{"compound": "GdPt3", "space_group": "Pm-3m", "lab value": "volume 17.12 Å³/atom (diffraction)", "method": "GGA-PBEsol", "volume [Å³/atom]": 17.0}
{"compound": "CuPt-ordered GaAlAs2", "space_group": "R3m", "system": "-0.75% uniaxial deformation along [0001]", "method": "DFT-LDA", "volume [Å³/atom]": 22.3}
{"compound": "WMoO6", "space_group": "Cmm2", "system": "under 9 GPa pressure", "method": "GGA-PBE", "volume [Å³/atom]": 13.6}
{"compound": "Hf3SiO8", "space_group": "P2/m", "method": "GGA-PBEsol", "volume [Å³/atom]": 11.3}
{"compound": "Pb4SSe3", "space_group": "P4/mmm", "system": "-1.5% uniaxial deformation along [001]", "method": "PET-OMat-S (machine-learned potential)", "volume [Å³/atom]": 29.0}
{"compound": "Cu3Te2Se", "space_group": "P-6m2", "method": "GGA-PBEsol", "volume [Å³/atom]": 22.7}
{"compound": "GdPd3", "space_group": "Pm-3m", "system": "under biaxial strain of +0.8% in the (110) plane", "lab value": "unstrained GdPd3 (Pm-3m): volume 16.98 Å³/atom (diffraction)", "method": "MACE-MPA-0 (machine-learned potential)", "volume [Å³/atom]": 18.3}
{"compound": "GeSi2O6", "space_group": "C222", "system": "under 3 GPa pressure", "method": "rigid-ion Morse (force field)", "volume [Å³/atom]": 14.6}
{"compound": "h-BN", "space_group": "P63/mmc", "lab value": "volume 9.04 Å³/atom (diffraction)", "method": "DFT-LDA", "volume [Å³/atom]": 8.5}
{"compound": "Fe3Zn", "space_group": "Fm-3m", "system": "under 5 GPa pressure", "method": "SevenNet-0 (machine-learned potential)", "volume [Å³/atom]": 11.6}
{"compound": "Cd7S5Se2", "space_group": "R3m", "system": "-1% uniaxial strain along [1-100]", "method": "GGA-PBEsol", "volume [Å³/atom]": 25.7}
{"compound": "BaMnO2", "space_group": "R-3m", "method": "GGA-PBE", "volume [Å³/atom]": 15.9}
{"compound": "FeSi-type RuSi", "space_group": "P213", "system": "+3% biaxial strain in the (001) plane", "method": "AM05", "volume [Å³/atom]": 13.3}
{"compound": "InGe", "space_group": "I-4m2", "method": "DFT-LDA", "volume [Å³/atom]": 21.6}
{"compound": "Ge2SeTe", "space_group": "P4/mmm", "system": "under 1 GPa pressure", "method": "DFT-LDA", "volume [Å³/atom]": 23.0}
{"compound": "ScInSiGeO7", "space_group": "P1", "system": "+1.2% biaxial strain in the (001) plane", "method": "GGA-PBEsol", "volume [Å³/atom]": 12.4}